DFT results

| Formula | Symmetry | Case | Functional | Remark | Result | measured |
|---|---|---|---|---|---|---|
| BaCuAs | P63/mmc | neutral Cu interstitial, 24-atom cell | HSE06 | - | density of states within about 0.4 eV of the Fermi level 0.212 states/eV per atom | - |
| gadolinium thallium selenide GdTlSe2 | R-3m | (11-20) surface plane, 8.3 Å film | HSEsol | - | ionization potential 4.84 eV | - |
| Ba3ClInSe4 | I4/mcm | Li_i[0] center, 36-atom cell | r2SCAN | - | net spin moment of the cell 1 μB; largest spin moment on one atom 0.171 μB | - |
| lanthanum silver aluminum germanide La3AgAl3Ge2 | P31m | - | PBEsol | - | density of states within about 0.4 eV of the Fermi level 0.459 states/eV per atom | - |
| ordered InAs0.2Sb0.8 | R-3m | (11-20) surface plane, 6.3 Å film | HSE06 | - | calculated band gap 0.00 eV | - |
| LiYI4 | P2/m | sheet, 1 layer | mTASK | - | calculated band gap 4.00 eV | - |
| cesium silver vanadium sulfide Cs2AgVS4 | Fddd | Sn_V center, 1 in 4 | HSE06 | doubtful | net spin moment of the cell 1 μB | - |
| CdHg2SeTe2 | C2 | - | HSE06 | - | lattice constant a 7.706 Å; lattice constant b 4.935 Å; lattice constant c 10.37 Å; density 7.180 g/cm³; mean distance to the nearest neighbour 2.604 Å; mean distance from Cd to its 4 nearest neighbours 2.870 Å | - |
| Ca2Pb3SnSr2Te8 | C2/m | - | PBEsol | - | hole mass (harmonic mean over directions) 0.281 m_e; energy of mixing from SrCaSn2Te4 and SrCaPb2Te4 in the P2/m structure -1.096 meV/atom | - |
| barium calcium tin oxide Ba4CaSn3O12 | Im-3m | Vac_Sn[0] center, 40-atom cell, from the pure elements | PET-OMat-S (machine-learned potential) | doubtful | formation energy 10.44 eV | - |
| Ag2MgS4Si | I-42m | (100) surface plane, 5.5 Å film | r²SCAN+D3(BJ) | - | electron affinity 3.20 eV | - |
| Mg2Au3Bi intermetallic | P4/mmm | - | HSE06 | - | density of states within about 0.4 eV of the Fermi level 0.346 states/eV per atom | - |
| 3R-CuO2Sc | - | - | HSE06 | - | calculated band gap 3.63 eV | optical gap 3.88 eV (3-layer polytype, powder, UV-vis absorption spectra) |
| CsRb2MgBr5 | Immm | Ca substituting for Rb, 1 in 8 | HLE17 | doubtful | net spin moment of the cell 0.252 μB; largest spin moment on one atom 0.037 μB | - |
| Al2Na4Sc2Se3Te5 | Cm | - | r2SCAN | - | mean electron effective mass 0.35 electron masses | - |
| Se4Sn2Te2Zr | Cm | - | r²SCAN+D3(BJ) | - | formation energy -0.64 eV per atom | - |
| fluorite-type PtSn2 | - | (110) surface plane, 9.1 Å film | MACE-MPA-0 (machine-learned potential) | - | surface energy 0.61 J/m² | - |
| Zr4RuRh intermetallic | P4/mmm | (101) surface plane, 12.5 Å film | HSE06 | doubtful: it includes the strain energy of another functional's geometry | surface energy 2.08 J/m² | - |
| Ti2Pd2Sn intermetallic | R-3m | (10-11) surface plane, 7.4 Å film | r2SCAN | - | surface energy 1.72 J/m² | - |
| copper germanide Cu8Ge | I4/mmm | (110) surface plane, 10.7 Å film | PBEsol | - | work function 4.66 eV | - |
| TiCuAl intermetallic | Imma | - | r2SCAN | - | density of states within about 0.4 eV of the Fermi level 0.510 states/eV per atom; spin polarisation near the Fermi level 0.01 %; largest spin moment on one atom 1.070 μB | - |
| K2CaBr4 | - | (100) film, about 12 Å thick (on the ordered crystal's own axes) | PBEsol | - | lattice constant a 4.234 Å; lattice constant b 8.888 Å; mean distance to the nearest neighbour 2.980 Å; height between the outermost atoms 10.03 Å | - |
| ytterbium aluminum germanide YbAl2Ge2 | P-3m1 | Vac_Yb[0] center, 30-atom cell | PBEsol | doubtful | density of states within about 0.4 eV of the Fermi level 2.175 states/eV per atom | - |
| ScGa2AlN4 | Pm | Hf substituting for Sc, 1 in 4 | rSCAN | doubtful | net spin moment of the cell 0.427 μB; largest spin moment on one atom 0.075 μB | - |